formula	space group	case	functional	remark	result	lab value
Ag3Al	C2/c	(001) surface, 9.4 Å thick film	r2SCAN	-	⟨dNN⟩ 2.790 Å; separation of the film's two opposite outermost atomic planes 7.333 Å; shortest interatomic distance 2.763 Å	-
LaYPd4Al2	P-6m2	cadmium substituting for aluminum, 1-in-8 replacement	HSE06	doubtful: it includes the strain energy of another functional's geometry	substitutional energy 0.99 eV	-
Y2ScInN4	Pmm2	-	HSE06	-	computed max. energy gap near EF 1.835 eV; computed HOMO-LUMO energy gap ΔEHL 1.835 eV	-
ScRh2Ni	P4/mmm	Pt substituting for Ni, 1 in 8	rMS-RPBEl	doubtful: it includes the strain energy of another functional's geometry	substitutional energy -1.02 eV	-
MgZrPtAg	F-43m	-	PBEsol	without LO-TO splitting	highest phonon wavenumber at q = 0 (without LO–TO splitting) 257 cm⁻¹	-
Gd4Nb4PO15	P1	-	PBEsol+U	-	maximum local spin moment 6.883 μ_B	-
X1-La2SiO5	-	titanium substituting for lanthanum (8-fold site), 1-in-8 replacement	r2SCAN	doubtful: two programs disagree under PBEsol	maximum local spin moment 0.668 μ_B	-
SnPtS2Te2	Imm2	phosphorus substituting for tellurium (next to 2 Pt and 1 Sn), 1-in-8 replacement	HSE03	-	electronic density of states near the Fermi level (within about 0.4 eV) 0.131 states/eV per atom	-
ScCoTiSi2	C2/m	(010) surface, 5.8 Å thick film	PBEsol	-	computed E_gap 0.00 eV	-
TaNbWRu	F-43m	(110) surface, 6.7 Å thick film	WC	-	vacuum work function 4.35 eV	-
WSi2C3	Imm2	(100) surface, 6.1 Å thick film	r2SCAN	-	surface energy σ 2.02 J/m^2	-
ZrMoCN	P3	niobium substituting for zirconium (3-fold site), 1-in-9 replacement	HSE06	doubtful: it includes the strain energy of another functional's geometry	substitutional energy 0.07 eV	-
La2PtAuZn4	Amm2	Co substituting for Pt, 1 in 4	HSE06	-	substitutional energy 2.98 eV	-
Mg8YAg4	C2/m	lithium substituting for magnesium (12-fold site), 1-in-16 replacement	SevenNet-0 (machine-learned potential)	-	substitutional energy 0.00 eV	-
BiBr3	R-3	-	PET-OMAD-S+D3(BJ) (machine-learned potential)	-	bulk modulus B 14 GPa	-
MgHfNiZn	F-43m	(110) surface, 8.9 Å thick film	HSE06	-	electronic density of states near the Fermi level (within about 0.2 eV) 0.409 states/eV per atom	-
A15 Ta3Au	Pm-3n	Be substituting for Au, 1 in 8	HSE06	-	electronic density of states near the Fermi level (within about 0.4 eV) 0.759 states/eV per atom	-
B2 PdAl	-	-	EAM (force field)	-	C11 51.13 GPa; C12 95.93 GPa; C44 42.91 GPa	-
antiperovskite Ca3SnO	Pm-3m	-	PBEsol	-	atomic volume 21.8 A^3/atom	volume = 22.59 Å³/atom (diffraction)
LuAlO3	Imma	In substituting for Al, 1 in 8	PET-OMat-S (machine-learned potential)	-	substitutional energy 5.27 eV	-
Pt3CuAl2	P4/mmm	zinc substituting for copper, 1-in-4 replacement	BEEF-vdW	-	electronic density of states near the Fermi level (within about 0.4 eV) 0.313 states/eV per atom	-
TiVPt6	P4/mmm	-	r2SCAN	-	net magnetization 0.20 μB per atom	-
CrB-type NdPt	-	-	r2SCAN	-	electronic density of states near the Fermi level (within about 0.2 eV) 0.976 states/eV per atom; average vF 3.330 10⁵ m/s; spin polarization near EF 45.95 %; maximum local spin moment 2.869 μ_B	ordered moment = 2.34 μB (for Nd, give or take 0.2, at 4.2 K, by neutron diffraction, on a polycrystal)
Ge7SbSi16	C2/m	close pair	r2SCAN	-	shortest Sb–Sb distance 2.764 Å	-